Simulation summary

compound  space group  case  method  remark  result  expt.
Ge4Ni6Pt  P3m1  +3% shear deformation between [11-20] and [0001]  PBEsol  -  near-Fermi-level density of states (DOS, window half-width ≈ 0.4 eV) 0.580 states/eV per atom; strain energy 0.938 meV atom⁻¹; shear stress 0.863 GPa  -
Al3Ga3Ir2Rh4  Pmmm  -  r2SCAN  doubtful: the average over energy may be far from the value at the Fermi level itself, and can even change the other way  near-Fermi-level density of states (DOS, window half-width ≈ 0.4 eV) 0.344 states/eV per atom  -
Au2In3Zn  Pn-3m  keeping the Au2Al3Zn lattice  rSCAN  doubtful  near-Fermi-level density of states (DOS, window half-width ≈ 0.4 eV) 0.313 states/eV per atom  -
Al2NbW5  Cmmm  -  r2SCAN  -  near-Fermi-level density of states (DOS, window half-width ≈ 0.4 eV) 0.653 states/eV per atom; isotropic shear modulus μ (Hill approximation) 89.31 GPa; Young's modulus (Voigt–Reuss–Hill average) 238.0 GPa; Poisson's ratio from the Hill-averaged bulk and shear moduli 0.333; longitudinal acoustic velocity (polycrystalline average) 5.051 km s⁻¹; aggregate shear-wave velocity VS 2.530 km s⁻¹  -
In4LiMgSr6  C2/m  -1.5% [100] uniaxial strain, lateral dimensions fixed  r2SCAN  -  near-Fermi-level density of states (DOS, window half-width ≈ 0.4 eV) 0.666 states/eV per atom  -
MnGa2Al6  P-6  -  r2SCAN  -  near-Fermi-level density of states (DOS, window half-width ≈ 0.4 eV) 0.322 states/eV per atom; relative energy taking the P-62m atomic ordering with 0% unlike-species pairs as zero 68.30 meV atom⁻¹  -
Hf2Zr2Se7Te  Cm  +2% uniaxial strain along [001]  rVV10  -  near-Fermi-level density of states (DOS, window half-width ≈ 0.4 eV) 0.189 states/eV per atom; strain energy 3.011 meV atom⁻¹; uniaxial stress (tension positive) 1.819 GPa  -
BaCaCd2Bi4  Imma  -  r2SCAN  doubtful  near-Fermi-level density of states (DOS, window half-width ≈ 0.4 eV) 0.254 states/eV per atom  -
Ag3Ba2O6Y  P4/mmm  -  mBEEF  doubtful  near-Fermi-level density of states (DOS, window half-width ≈ 0.4 eV) 0.109 states/eV per atom  -
Cu12W  Im-3  -  PBEsol  -  near-Fermi-level density of states (DOS, window half-width ≈ 0.4 eV) 0.528 states/eV per atom  -
Zr3NbSi2  Cmcm  -  PBEsol  -  near-Fermi-level density of states (DOS, window half-width ≈ 0.4 eV) 0.491 states/eV per atom  -
Mo3S6Te2Zr  P3m1  -  optB86b-vdW  -  near-Fermi-level density of states (DOS, window half-width ≈ 0.4 eV) 0.218 states/eV per atom  -
AsBiSe  Pnma  -  r2SCAN+D3(BJ)  -  near-Fermi-level density of states (DOS, window half-width ≈ 0.4 eV) 0.079 states/eV per atom  -
Sb2U  P4/nmm  +1% axial strain in the [100] direction  PBEsol  -  near-Fermi-level density of states (DOS, window half-width ≈ 0.4 eV) 2.147 states/eV per atom; max. atomic spin moment ms 1.821 μ_B; strain energy 0.370 meV atom⁻¹; uniaxial stress (tension positive) 0.483 GPa  unstrained Sb2U (P4/nmm): ordered moment = 1.88 μB (for U)
AlAsGaN  Pmm2  ordered, space group Pmm2, 44% unlike pairs  r2SCAN  -  near-Fermi-level density of states (DOS, window half-width ≈ 0.4 eV) 0.108 states/eV per atom  -
Co7Ti5  P-3m1  -  r2SCAN  doubtful  near-Fermi-level density of states (DOS, window half-width ≈ 0.4 eV) 1.111 states/eV per atom; spin polarization ratio near the Fermi energy -28.74 %; max. atomic spin moment ms 1.554 μ_B  -
Cu3ZnAl2  Imma  -  PBEsol  -  near-Fermi-level density of states (DOS, window half-width ≈ 0.4 eV) 0.193 states/eV per atom  -
CoNi12Sn3  P4/mmm  -  PBEsol  -  near-Fermi-level density of states (DOS, window half-width ≈ 0.4 eV) 0.953 states/eV per atom; spin polarization ratio near the Fermi energy -36.29 %; max. atomic spin moment ms 1.888 μ_B  -
CoGa2Ni  P4mm  -  PBEsol  -  near-Fermi-level density of states (DOS, window half-width ≈ 0.4 eV) 0.542 states/eV per atom; isotropic shear modulus μ (Hill approximation) 56.73 GPa; Young's modulus (Voigt–Reuss–Hill average) 154.6 GPa; highest zone-center phonon frequency of the computed cell 249.1 cm-1; relative energy taking the P4/mmm atomic ordering with 11% unlike-species pairs as zero 3.276 meV atom⁻¹; Poisson's ratio from the Hill-averaged bulk and shear moduli 0.363  -
Ba3Fe2NbS9  P-3m1  -  PBEsol  -  near-Fermi-level density of states (DOS, window half-width ≈ 0.4 eV) 0.557 states/eV per atom; spin polarization ratio near the Fermi energy -31.59 %; max. atomic spin moment ms 2.651 μ_B  -
CuO6Zn5  P3m1  -  r2SCAN  -  near-Fermi-level density of states (DOS, window half-width ≈ 0.4 eV) 0.181 states/eV per atom; spin polarization ratio near the Fermi energy -69.95 %; max. atomic spin moment ms 0.627 μ_B  -
As3Ga2PSb2  F-43m  -  revTPSS  -  near-Fermi-level density of states (DOS, window half-width ≈ 0.4 eV) 0.530 states/eV per atom  -
TiWMo2Si2Ge6  Imm2  -  r2SCAN  -  near-Fermi-level density of states (DOS, window half-width ≈ 0.4 eV) 0.305 states/eV per atom  -
GdGeSiZn2  I4mm  -  r2SCAN  -  near-Fermi-level density of states (DOS, window half-width ≈ 0.4 eV) 0.332 states/eV per atom; spin polarization ratio near the Fermi energy -9.83 %; max. atomic spin moment ms 6.814 μ_B  -
monoclinic MoTe2  -  -  r2SCAN+D3(BJ)  -  near-Fermi-level density of states (DOS, window half-width ≈ 0.4 eV) 0.302 states/eV per atom  -
Br5Lu2  P2_1/m  +1.5% axial strain in the [010] direction  HISS  doubtful: the average over energy may be far from the value at the Fermi level itself, and can even change the other way  near-Fermi-level density of states (DOS, window half-width ≈ 0.4 eV) 0.353 states/eV per atom  -
Ba4Ga2GeIr4Si  I4mm  keeping the Ca4Ir4Ga2SiGe lattice  r2SCAN  -  near-Fermi-level density of states (DOS, window half-width ≈ 0.4 eV) 0.491 states/eV per atom  -
Ag8In5Ni  Amm2  (001) plane strained biaxially by -1.5%  WC  -  near-Fermi-level density of states (DOS, window half-width ≈ 0.4 eV) 0.334 states/eV per atom  -
InSb3Sn2  Cmcm  -  PBEsol  -  near-Fermi-level density of states (DOS, window half-width ≈ 0.4 eV) 0.508 states/eV per atom  -
Ba3CaO10Ti4  I4/mmm  -  r2SCAN+SOC  -  near-Fermi-level density of states (DOS, window half-width ≈ 0.4 eV) 0.307 states/eV per atom; max. atomic spin moment ms 0.237 μ_B; largest magnitude of the atomic orbital moment μL 0.005 μ_B  -
CoInMgZr  P4/nmm  -  r2SCAN  -  near-Fermi-level density of states (DOS, window half-width ≈ 0.4 eV) 0.305 states/eV per atom  -
CoIr2PdSi2  P3m1  keeping the Ir2CoNiSi2 lattice  PBEsol  -  near-Fermi-level density of states (DOS, window half-width ≈ 0.4 eV) 0.588 states/eV per atom; spin polarization ratio near the Fermi energy -5.48 %; max. atomic spin moment ms 0.234 μ_B  -